intermetallic Rh2CoNiAl4 (space group P4/mmm, #123) / PBEsol / mean atomic volume 12.4 Å³ per atom
barium calcium ruthenium oxide (BaCaRu2O6) (space group Fm-3m, #225) / r²SCAN / mean atomic volume 12.4 Å³ per atom
intermetallic Fe3CoNi3 (space group Imm2, #44) / MACE-MPA-0 (machine-learned potential) / mean atomic volume 11.4 Å³ per atom
intermetallic Mg5Cd (space group C2/m, #12) / PET-OMAD-S (machine-learned potential) / mean atomic volume 21.6 Å³ per atom
SnGe2O6 (space group C2) / MACE-MPA-0+D3(BJ) (machine-learned potential) / mean atomic volume 14.8 Å³ per atom
ordered Ba0.5Sr0.5Te (space group P4/mmm, #123) / r²SCAN+D3(BJ) / mean atomic volume 40.3 Å³ per atom
Hf4ZrTi3S16 (space group P-3m1) / r²SCAN+D3(BJ) / mean atomic volume 21.2 Å³ per atom
potassium iron sulfide (KFe2S3) (space group Cmcm, #63) / PBEsol (remark: doubtful) / mean atomic volume 19.3 Å³ per atom [expt.: volume 22.51 Å³/atom (diffraction)]